DFT results

Task: estimate the r2SCAN result for CeMn7Pt24 [Pm-3m].
Answer: formation energy per atom -0.56 eV/atom

Q: What does r2SCAN give for the Co-Pt compound Co₂Pt₇ [No. 162]?
A: The maximum local magnetic moment is 2.26 μ_B, the magnetization is 0.56 T, the magnitude of the spin polarization at the Fermi level is 14 % and the energy of the lowest non-ferromagnetic order relative to the ferromagnetic state is 15 meV per magnetic atom.

Q: What does RPBE give for a (111) slab of magnesium ruthenium rhodium phosphide Mg₄RuRh₆P₆ [No. 229]?
A: The adsorption energy of atomic oxygen at the GGA-RPBE level is 0.15 eV, the adsorption energy of CO calculated with the RPBE functional is -1.36 eV and the relative adsorption energy Ead(O) − Ead(CO) at the RPBE level is 1.51 eV.

Task: estimate the r2SCAN+rVV10 result for a (001) slab of Ti-Nb-Au compound Ti₂NbAu₂ [No. 139].
Answer: surface energy per unit area 1.71 J m-2

Task: estimate the r2SCAN result for the lanthanum gadolinium tungsten oxide La₃GdW₆O₂₄ [No. 5].
Answer: atomic volume 14.8 Å³ per atom

Q: What does r2SCAN give for the rubidium yttrium tin selenide Rb₃Y₁₈Sn₄Se₁₇ [No. 8]?
A: The calculated density is 5.34 g/cm3, the energy relative to competing phases is 15 meV atom⁻¹, the cohesive energy is 4.97 eV/atom and the density of states at the Fermi energy is 0.26 per eV per atom.

Task: estimate the r2SCAN+U result for a (001) slab of Ti₂SiO₅ [No. 141] (on: cation).
Answer: cation-site H₂O adsorption energy -1.10 eV, cation-site NH₃ adsorption energy -1.16 eV and H₂O adsorption energy minus NH₃ adsorption energy on a metal/metalloid cation 0.06 eV

Task: estimate the RPBE result for the (001) surface of NaY4GaS4 [I4/m] (remark: relaxed again to a volume 8% larger than its try's).
Answer: adsorption energy of atomic nitrogen at the GGA-RPBE level -0.84 eV

When CoLaO3 (Pm-3m) is measured, the volume is 11.15 Å³/atom (diffraction).
Q: What does r2SCAN give for rhombohedral CoLaO₃ (NSP calculation)?
A: The atomic volume is 11.0 Å³ per atom.

Q: What does r2SCAN give for a (111̄) slab of Sc-Rh-Ga compound Sc₂Rh₃Ga₉ [No. 15]?
A: The surface energy per unit area is 1.54 J m-2.

Task: estimate the r2SCAN result for the zirconium germanide Zr₂Ge₃ [No. 59].
Answer: formation energy per atom -0.67 eV/atom

Q: What does r2SCAN+rVV10 give for 1T-VS₂ [No. 164]?
A: The atomic volume is 17.6 Å³ per atom.

Task: estimate the r2SCAN result for HfCa₂SiO₆ [No. 14].
Answer: calculated density 5.83 g/cm3, energy relative to competing phases 100 meV atom⁻¹ and cohesive energy 6.60 eV/atom

Task: estimate the r2SCAN result for half-Heusler TiFeTe.
Answer: electronic dielectric permittivity εel (r2SCAN meta-GGA) 19.22

Q: What does r2SCAN+rVV10 give for the strontium bismuth sulfide Sr₇Bi₂S₁₀ [No. 5]?
A: The calculated smallest valence-to-conduction band separation at the same k-point is 1.15 eV.

Q: What does r2SCAN give for Hᵢ in AlGaBeSiN₄ [No. 7]?
A: The binding energy for single-H insertion is -3.22 eV, the effective volume of one added hydrogen atom is 2.3 Å³ and the net cell magnetic moment change ΔM for one added H atom is 1 μ_B.

Q: What does r2SCAN give for the Sc-Pt-In compound Sc₅Pt₂In₄ [No. 55]?
A: The atomic volume is 20.8 Å³ per atom.

Task: estimate the r2SCAN result for a (0001) slab of K-Ag-Bi compound K₃Ag₃Bi₂ [No. 166] (remark: may be polar).
Answer: surface energy per unit area 0.33 J m-2

Task: estimate the r2SCAN result for CuNa₂SbS₄ [No. 82].
Answer: net magnetization 0.00 Bohr magnetons per atom

Q: What does r2SCAN give for VAsO₄ [No. 2]?
A: The formation energy per atom is -1.96 eV/atom.

Q: What does PBEsol give for a (103) slab of SnAlWTi₅O [No. 31]?
A: The surface energy per unit area is 2.26 J m-2.

Q: What does r2SCAN give for LuB₃C₃ [No. 193]?
A: The calculated density is 5.28 g/cm3, the energy relative to competing phases is 53 meV atom⁻¹, the cohesive energy is 6.88 eV/atom and the density of states at the Fermi energy is 0.01 per eV per atom.

Task: estimate the r2SCAN result for a (101) slab of SnZnHgCu₂Li₂SiS₈ [No. 3].
Answer: surface energy per unit area 0.56 J m-2

Q: What does r2SCAN give for the Ni-Sn compound Ni₃Sn [No. 59]?
A: The bulk modulus K is 188 GPa.

Task: estimate the r2SCAN result for Cu₂IrLa₄Si₃HI [No. 160].
Answer: atomic volume 22.3 Å³ per atom

Task: estimate the r2SCAN+D4 result for Sb₈Te₃ [No. 166].
Answer: calculated density 6.08 g/cm3, energy relative to competing phases 32 meV atom⁻¹ and density of states at the Fermi energy 0.08 per eV per atom

Task: estimate the r2SCAN result for CaPd2Si2 [I4/mmm].
Answer: calculated Eg 0.00 eV

Task: estimate the r2SCAN result for Al₄InNa₃K₂Rb₆F₂₄ [No. 166].
Answer: self-trapping energy of the electron polaron 1.41 eV and electron polaron level below the CBM 3.02 eV

Q: What does r2SCAN+rVV10 give for Rb₄Bi₂Si₂O₁₃C₂ [No. 5]?
A: The electron effective mass is 1.03 mₑ.

Q: What does r2SCAN give for the magnesium gallium nitride MgGa₂N₂ [No. 194]?
A: The net magnetization is 0.00 Bohr magnetons per atom.

Task: estimate the the study of a defect in DD-RSH-CAM (with r2SCAN's lattice and size correction) result for P_S in CdCu₂SiS₄ [No. 7].
Answer: donor ionisation energy EC − ED calculated with DD-RSH-CAM 3.15 eV, defect acceptor level above the VBM (DD-RSH-CAM) 1.52 eV and deepest defect level from the nearest band edge (DD-RSH-CAM) 1.52 eV

Task: estimate the HSE06 result for CuCa₃Sr₃Li₈P₃N₁₂ [No. 4].
Answer: calculated energy gap including spin-orbit interaction 3.11 eV, calculated density 3.44 g/cm3 and energy relative to competing phases 26 meV atom⁻¹